{"formula": "monoclinic WSSe", "sg": "Cm", "case": "(100) plane strained biaxially by +1.6%", "xc": "GFN1-xTB (tight binding)", "average electron effective mass [m_0]": 0.60}
{"formula": "trigonal CoNiCu2", "sg": "P3m1", "case": "(0001) plane strained biaxially by -2.4%", "xc": "EAM (force field)", "strain-induced change in total energy [meV/atom]": 15.14, "mean in-plane stress σ∥ (positive = tensile) [GPa]": -9.362}
{"formula": "Pb3ZrHf2O9", "sg": "P-3m1", "xc": "PBE", "remark": "without LO-TO splitting", "highest-frequency Γ mode without LO–TO splitting [1/cm]": 804}
{"formula": "rhombohedral PrYO2F2", "sg": "R3m", "xc": "SevenNet-0 (machine-learned potential)", "remark": "without LO-TO splitting", "highest-frequency Γ mode without LO–TO splitting [1/cm]": 440}
{"formula": "rhombohedral ScBN2", "sg": "R3m", "xc": "LDA", "mean atomic volume [Å3/atom]": 10}
{"formula": "rhombohedral zirconium nitride iodide (ZrNI)", "sg": "R-3m", "case": "(0001) plane strained biaxially by -1.5%", "xc": "PBE+D3(BJ)", "mean atomic volume [Å3/atom]": 20}
{"formula": "nickeline (nickel monoarsenide)", "case": "under 2.5 GPa", "xc": "PBEsol", "mean atomic volume [Å3/atom]": 14, "experiment": "NiAs (P63/mmc) at ambient pressure: volume = 14.07 Å³/atom (diffraction)"}
{"formula": "orthorhombic W2MoSi6", "sg": "C222", "case": "(001) plane strained biaxially by +0.75%", "xc": "PBEsol", "unit cell dimension a [Å]": 4.610, "b-axis lattice constant [Å]": 7.993, "lattice parameter c [Å]": 6.562, "density [g/cm^3]": 8.682, "average nearest-neighbor distance [Å]": 2.552, "shortest Si–neighbor distance in the first coordination shell [Å]": 2.546}
{"formula": "Mo2AuGa", "sg": "P4/mmm", "xc": "PBEsol", "electronic density of states near the Fermi level (within about 0.2 eV) [states/eV per atom]": 0.639, "average vF [10⁵ m/s]": 4.002}
{"formula": "tetragonal ordered InP0.2As0.8", "sg": "I-4", "xc": "LDA", "density [g/cm^3]": 5.578, "average nearest-neighbor distance [Å]": 2.573, "unit cell dimension a [Å]": 9.478, "lattice parameter c [Å]": 5.996, "mean In-site bond distance (CN = 4) [Å]": 2.596}
{"formula": "monoclinic ordered Hg0.625Zn0.375S0.5Se0.5", "sg": "Cm", "xc": "PET-MAD-S 1.6 (machine-learned potential)", "mean atomic volume [Å3/atom]": 25}
{"formula": "InGa3As4", "sg": "Cm", "xc": "PBE", "mean atomic volume [Å3/atom]": 25}
{"formula": "Li2MoCo3O8", "sg": "Cc", "xc": "PBE+U", "mean atomic volume [Å3/atom]": 10}
{"formula": "tetragonal ordered Ca0.5Sr0.5HfO3", "sg": "P4/mmm", "xc": "PBEsol", "density [g/cm^3]": 7.002, "average nearest-neighbor distance [Å]": 2.214, "unit cell dimension a [Å]": 4.099, "lattice parameter c [Å]": 8.197, "mean Ca-site bond distance (CN = 12) [Å]": 2.885}
{"formula": "Sr2Cu2VF12", "sg": "P-1", "xc": "r2SCAN", "maximum spin magnetic moment on a single atom [μ_B]": 0.970}
{"formula": "rhombohedral La3Co2", "sg": "R-3", "xc": "r2SCAN", "electronic density of states near the Fermi level (within about 0.4 eV) [states/eV per atom]": 1.010}
{"formula": "monoclinic Si6Ge5C", "sg": "Cm", "xc": "r2SCAN", "mean atomic volume [Å3/atom]": 19}
{"formula": "tetragonal AuZr2", "sg": "I4/mmm", "xc": "r2SCAN", "softest optical mode frequency at q = 0 (negative if unstable) [1/cm]": 87.39}
{"formula": "Ta5Nb5N12", "sg": "P321", "xc": "r2SCAN+rVV10", "remark": "doubtful", "electronic density of states near the Fermi level (within about 0.4 eV) [states/eV per atom]": 0.276}
{"formula": "TiO2", "sg": "P3121", "xc": "PBEsol", "mean atomic volume [Å3/atom]": 20, "experiment": "TiO2 (P42/mnm): volume = 10.40 Å³/atom (diffraction)"}
{"formula": "LaZnTl", "sg": "P63/mmc", "xc": "PBEsol", "enthalpy of formation [eV/atom]": -0.4}
{"formula": "orthorhombic Ba3ZrSn2O9", "sg": "Cmmm", "xc": "PBE", "unit cell dimension a [Å]": 5.934, "b-axis lattice constant [Å]": 17.80, "lattice parameter c [Å]": 4.219, "density [g/cm^3]": 6.593, "average nearest-neighbor distance [Å]": 2.266, "shortest Ba–neighbor distance in the first coordination shell [Å]": 2.935}
{"formula": "rhombohedral SrAl2HfO6", "sg": "R32", "case": "under 1.5 GPa", "xc": "PBEsol", "mean atomic volume [Å3/atom]": 10}
{"formula": "hexagonal Li8CrO6", "sg": "P6_3cm", "xc": "r2SCAN", "net spin moment [μ_B/atom]": 0.1}